Calculated properties

Compound, Space group, Case, expt., Theory, Result
ordered GaSe0.75S0.25, No. 156, -1.2% (0001) biaxial strain, -, SevenNet-l3i5+D3(BJ) (machine-learned potential), "energy relative to the unstrained cell 2.640 meV/atom; mean in-plane stress, positive in tension -1.518 GPa"
stannite Cu2MnSnS4, I-42m, +0.75% biaxial strain in the (001) plane, "unstrained Cu2MnSnS4 (I-42m): saturation moment per atom 0.5875 μB (in a saturating field, 1.4 K, vibrating-sample magnetometry)", HSEsol, net moment 0.62 μB/atom
LaFe8Si5, I4/mcm, -, -, PBE, energy of formation -0.43 eV/atom
TiTaSi2, P-6m2, -2.4% biaxial strain in the (010) plane, -, PBE, density of states within about 0.2 eV of the Fermi level 0.519 states/eV per atom; mean Fermi velocity 5.425 10⁵ m/s
GaAg2Ba, No. 166, -, -, PET-OMat-S (machine-learned potential), energy of formation -0.26 eV/atom
FeS, P4/nmm, -0.8% biaxial strain in the (001) plane, -, PBE+D3(BJ), lowest optical phonon at the zone centre (negative if imaginary) 255.4 cm⁻¹
AlFe2Mo, No. 225, fixed CrFe2Al cell, -, PBEsol, elastic constant C12 329.5 GPa; elastic constant C44 166.8 GPa; largest spin moment on one atom 0.378 μB; Poisson's ratio (Hill average) 0.367; longitudinal speed of sound in a polycrystal 7.567 km/s; transverse speed of sound in a polycrystal 3.471 km/s
B2NSb, No. 8, -, -, PBE, density of states within about 0.2 eV of the Fermi level 0.266 states/eV per atom; mean Fermi velocity 6.778 10⁵ m/s